Computed values

[SevenNet-0 (machine-learned potential)] B2 TiRh [No. 221]: formation energy = -0.79 eV per atom [lab value: TiRh (phase not stated): formation enthalpy = -143 kJ/mol (calorimetry at 1400 K, high-temperature mixing calorimetry)]
[PBEsol] ZnGeO₃ [No. 161], at the lattice parameters of ZnSnO₃: mean distance to the nearest neighbour = 1.946 Å, mean distance from the Ge site to its 6 nearest neighbours = 2.050 Å
[PBE] Zn₂SiO₄ [No. 122], (001) in-plane biaxial strain of -0.75% (remark: doubtful): hole mass (harmonic mean over directions) = 3.045 m_e
[LDA] TaNb2Ru9 [P4/mmm], -1.6% uniaxial strain along [110]: density of states within about 0.4 eV of the Fermi level = 1.112 states/eV per atom
[BLYP+D3(BJ)] theta-Al₂O₃, uniaxially strained by -1.6% along [010]: mean electron effective mass = 0.43 electron masses
[PBE] Al: lattice constant a = 4.039 Å, density = 2.719 g/cm³, mean distance to the nearest neighbour = 2.856 Å [lab value: a = 4.05 Å (99.5% purity), density = 2.699 g/cm³ (99.996% Al)]
[PET-MAD-S 1.6 (machine-learned potential)] ordered Cd₀.₅Zn₀.₅S₀.₅Se₀.₅ [No. 25]: volume = 23.9 Å³ per atom
[revTPSS] NbNiSi [F-43m], at 1.5 GPa: volume = 14.6 Å³ per atom
[PET-MAD-S 1.6 (machine-learned potential)] VTaSi₂ [No. 47]: formation energy = -0.21 eV per atom
[LDA] Au: bulk modulus = 197 GPa [lab value: bulk modulus = 173.2 GPa (300 K)]
[PET-OMat-S (machine-learned potential)] ordered Sc₀.₅Ga₀.₂₅Al₀.₂₅N [No. 12]: shear modulus (Hill average) = 113.2 GPa, Young's modulus (Hill average) = 286.3 GPa
[MS2] ordered FeS₀.₅Te₀.₅, two-dimensional (2D) nanosheet (remark: doubtful): work function = 4.41 eV
[WC] Sc3InGa2N6 [P3m1] (remark: doubtful: it includes the strain energy of another functional's geometry): formation energy = -1.27 eV per atom
[PBE] YLuO3 [P3m1], +3% biaxial strain in the (0001) plane, other dimensions held (remark: without LO-TO splitting): highest zone-center phonon frequency = 467 cm⁻¹
[PBE] SbAlNAs [No. 156]: density = 4.720 g/cm³, mean distance to the nearest neighbour = 2.160 Å, lattice constant a = 3.998 Å, lattice constant c = 6.041 Å, mean distance from the Sb site to its 3 nearest neighbours = 2.341 Å
[GFN1-xTB (tight binding)] omega-phase Ti, +1% [112̄0] uniaxial strain, lateral dimensions fixed (remark: without LO-TO splitting): highest zone-center phonon frequency = 275 cm⁻¹
[LDA] TiN (remark: without LO-TO splitting): highest zone-center phonon frequency = 553 cm⁻¹
[PBEsol] calcite-type ScBO₃ [No. 167]: lowest optical phonon at the zone centre (negative if imaginary) = 175.3 cm⁻¹, mean electronic relative permittivity = 3.954, long-wavelength refractive index (mean over directions) = 1.988 [lab value: refractive index = 1.78 (at 589 nm, least principal value, handbook value in mineralogists' notation)]
[PBE] ScInO₃ [No. 161]: hole mass (harmonic mean over directions) = 1.889 m_e
[PBE+D4] GaAl3N4 [Pm], -1% biaxial strain in the (010) plane: mean electron effective mass = 0.28 electron masses
[PBE+D3(BJ)] TaPtAs2I2 [Pm]: density of states within about 0.2 eV of the Fermi level = 0.405 states/eV per atom
[PBE+D3(BJ)] NbWS₄ [No. 8], (100) in-plane biaxial strain of -1%: volume = 17.5 Å³ per atom
[MACE-MPA-0 (machine-learned potential)] Pb₂Ge₃C₅ [No. 5]: volume = 14.3 Å³ per atom
[LAK] TiGeO₄ [No. 14], at the lattice parameters of SnGeO₄: mean electron effective mass = 1.43 electron masses